DFT results

compound	symmetry	case	theory	computed minimum direct band gap [eV]	experiment
orthorhombic palladium diselenide	-	-	r2SCAN0	2.57	-
orthorhombic TiYO₃	-	-	PBE0	2.98	band gap = 1.0 eV (orthorhombic perovskite, Mott gap)
La₂O₂Te (lanthanum oxytelluride)	I4/mmm	-	optB88-vdW	2.18	-
chalcopyrite cadmium germanium arsenide	-	using the r2SCAN-rVV10 relaxed structure	G₀W₀@r2SCAN	0.43	band gap = 0.57 eV
NaSb	P2₁/c	-	HSE06	1.07	band gap = 0.82 eV
CsScSe₂O₆	Pnma	using the r²SCAN-relaxed structure	r2SCAN0	6.94	optical gap = 5.2 eV (298 K, UV-vis diffuse reflectance)
rutile cobalt(II) fluoride	-	-	BLYP	0.69	-
Cu2MgSiS4	Pmn21	on the r2SCAN structure	B3LYP	3.43	band gap = 3.2 eV (powder, UV/Vis/NIR diffuse reflectance)
Zn2GeO4	R-3	-	HSE06	4.03	band gap = 4.4 eV (powder, diffuse reflectance)
EuF₃ (europium(III) fluoride)	Pnma	-	r2SCAN0	6.61	-
perovskite sodium manganese trifluoride	-	-	PBE+U	3.98	-
demicheleite-(Cl) (BiSCl)	Pnma	on the r2SCAN+rVV10 structure	QSGW with the vertex	3.05	band gap = 1.89 eV (experimental value quoted from Springer Materials)
NaInO₂ (sodium indate)	R3̄m	using the r²SCAN-relaxed structure	QSGW	5.70	band gap = 3.9 eV (powder)
HgIn2Se4	I-4	-	r²SCAN	1.05	band gap = 1.45 eV
crednerite MnCuO₂	-	using the r2SCAN+U-optimized structure	LAK	1.19	-
antifluorite lithium telluride	-	-	HSEsol	4.01	-